{"compound": "Al4NAs2P", "space_group": "R3m", "method": "PET-OMat-S (machine-learned potential)", "energy of formation [eV per atom]": -0.47}
{"compound": "Sc2SiTe", "space_group": "R3m", "method": "HSE06", "energy of formation [eV per atom]": -1.03}
{"compound": "MgHg3SeTe3", "space_group": "Cm", "method": "r²SCAN", "energy of formation [eV per atom]": -0.41}
{"compound": "Mo2Co3Ag", "space_group": "P-6m2", "method": "MACE-MPA-0 (machine-learned potential)", "energy of formation [eV per atom]": 0.27}
{"compound": "Ti2Nb2CN2", "space_group": "Imm2", "method": "HSE06", "energy of formation [eV per atom]": -1.20}
{"compound": "BaMg2PAs", "space_group": "P3m1", "method": "rSCAN", "remark": "doubtful: it includes the strain energy of another functional's geometry", "energy of formation [eV per atom]": -1.13}
{"compound": "Ag2Ti2ScIn", "space_group": "I4mm", "method": "r²SCAN", "energy of formation [eV per atom]": -0.12}
{"compound": "CoIrRuNb", "space_group": "Pmmm", "method": "HSE06", "energy of formation [eV per atom]": -0.25}
{"compound": "GaPdCaGe", "space_group": "R3m", "method": "PBEsol", "energy of formation [eV per atom]": -0.62}
{"compound": "CdGa4", "space_group": "C2/m", "method": "PET-OMat-S (machine-learned potential)", "energy of formation [eV per atom]": 0.04}
{"compound": "MoHf3C2Si2", "space_group": "P3m1", "method": "SCAN+rVV10", "energy of formation [eV per atom]": -0.70}
{"compound": "Ga2In2Mg4SrBa", "space_group": "Amm2", "method": "PET-MAD-S 1.6 (machine-learned potential)", "energy of formation [eV per atom]": -0.39}
{"compound": "B4N2PAs", "space_group": "P3m1", "method": "PET-OMat-S (machine-learned potential)", "energy of formation [eV per atom]": -0.05}
{"compound": "TiWSi2", "space_group": "P21/m", "method": "PET-OMat-S (machine-learned potential)", "energy of formation [eV per atom]": -0.41}
{"compound": "PdTaGeSi", "space_group": "Pmn21", "method": "vdW-DF-C09", "remark": "doubtful: it includes the strain energy of another functional's geometry", "energy of formation [eV per atom]": -0.24}
{"compound": "AlCuNi2", "space_group": "P4/mmm", "method": "TM", "energy of formation [eV per atom]": -0.39, "measured": "AlCuNi2 (alloy, Pm-3m): formation enthalpy = -155.6 kJ/mol (high-temperature direct reaction calorimetry)"}
{"compound": "MoHfSi", "space_group": "Fmmm", "method": "r2SCAN+SOC", "energy of formation [eV per atom]": -0.51}
{"compound": "HgBeZn2S4", "space_group": "R3m", "method": "PET-OMat-S (machine-learned potential)", "energy of formation [eV per atom]": -0.63}
{"compound": "Fe6Sn3SiGe2", "space_group": "Immm", "method": "AM05", "energy of formation [eV per atom]": 0.02}
{"compound": "GeSnTeSe", "space_group": "Cm", "method": "SevenNet-0 (machine-learned potential)", "remark": "doubtful: it relaxed to a cell whose proportions differ from the given one's by over 8%", "energy of formation [eV per atom]": -0.26}
{"compound": "Bi2Ag2RbNa3", "space_group": "Pm", "method": "PET-OMat-S+D3(BJ) (machine-learned potential)", "energy of formation [eV per atom]": -0.22}
{"compound": "BaP", "space_group": "P-6m2", "method": "LAK", "remark": "doubtful: it includes the strain energy of another functional's geometry", "energy of formation [eV per atom]": -1.11}
{"compound": "Ba4AsBr2Cl3", "space_group": "Imm2", "method": "AM05", "energy of formation [eV per atom]": -2.28}
{"compound": "Cs3RbAu2Sb2", "space_group": "Pm", "method": "MACE-MPA-0 (machine-learned potential)", "energy of formation [eV per atom]": -0.50}
{"compound": "CoLa2Ge", "space_group": "R3m", "method": "r2SCAN+rVV10", "energy of formation [eV per atom]": -0.40}
{"compound": "TaMgI4", "space_group": "R-3m", "method": "LDA", "remark": "doubtful: it includes the strain energy of another functional's geometry", "energy of formation [eV per atom]": -0.81}
{"compound": "Sr2SeI2", "space_group": "P-3m1", "method": "r2SCAN+D4", "energy of formation [eV per atom]": -2.25}
{"compound": "Sc7YSr4O16", "space_group": "Pm", "method": "PBEsol", "energy of formation [eV per atom]": -3.43}
{"compound": "WMo3O6", "space_group": "R3", "method": "vdW-DF2", "remark": "doubtful: it includes the strain energy of another functional's geometry", "energy of formation [eV per atom]": -1.99}
{"compound": "InBN2", "space_group": "P-4m2", "method": "PET-MAD-S 1.6 (machine-learned potential)", "energy of formation [eV per atom]": -0.09}
{"compound": "GaIr2Mg", "space_group": "Fm-3m", "method": "RPA@PBEsol", "remark": "doubtful: it includes the strain energy of another functional's geometry", "energy of formation [eV per atom]": -0.48}
{"compound": "Al3In2PdY3", "space_group": "P-62m", "method": "optPBE-vdW", "energy of formation [eV per atom]": -0.65}